DFT results

compound  space group  system  method  remark  result  measured
Al5In3P2As2Sb4  #8  biaxially strained by -0.8% in the (010) plane  PET-OMAD-S (machine-learned potential)  -  average volume per atom 26.7 Å³ per atom  -
Ni3Co3Al2  P-6m2  -  SevenNet-l3i5 (machine-learned potential)  -  bulk modulus B 183 GPa  -
nevskite (BiSe)  -  biaxially strained by +0.8% in the (0001) plane  PBE+D3(BJ)  -  unit cell dimension a 4.251 Å; cell parameter along the c axis 22.40 Å; crystal density 8.184 g/cc; mean NN distance 2.939 Å; d_min(Se–first shell) 2.876 Å; maximum first-shell Se–neighbour separation r_max 3.093 Å  unstrained BiSe (P-3m1): a = 5.99 Å (298 K), density 7.98 g/cm³
HfWO5  #31  -  MACE-MPA-0 (machine-learned potential)  without LO-TO splitting  highest phonon wavenumber at q = 0 (without LO–TO splitting) 859 cm⁻¹  -
TiZrSe4  #164  -  LDA  -  average volume per atom 21.4 Å³ per atom  TiZrSe4 (P2/m): volume 23.13 Å³/atom (diffraction)
FeCo2Ni  #123  -  LDA  -  electronic density of states near the Fermi level (within about 0.2 eV) 1.175 states/eV per atom; avg. Fermi velocity vF 2.449 10⁵ m/s; degree of spin polarisation around EF -17.62 %; maximum local spin moment 2.321 μ_B  -
Si2GeC  P63mc  +1.5% biaxial strain in the (0001) plane  PBE  -  average volume per atom 16.0 Å³ per atom  -
PtIrCu2  #160  -  PBEsol  -  crystal density 16.24 g/cc; mean NN distance 2.556 Å; unit cell dimension a 2.671 Å; cell parameter along the c axis 25.53 Å; average distance from the Ir site to its 12 nearest neighbors 2.682 Å  -
WMoCo6  #187  at 20 GPa  PBE  -  net magnetic moment μ 0.20 μB/atom  -
Al3P2Sb  P3m1  on the lattice of Ga3P2Sb  PBE  doubtful  average high-frequency dielectric constant 9.613; long-wavelength refractive index n∞ averaged over polarisation directions 3.100  -
W2MoTe2SSe3  -  sheet  PW91  -  conduction-band effective mass 0.54 m_e  -
SnSi5C4Ge2  #8  -  SevenNet-l3i5 (machine-learned potential)  -  bulk modulus B 106 GPa  -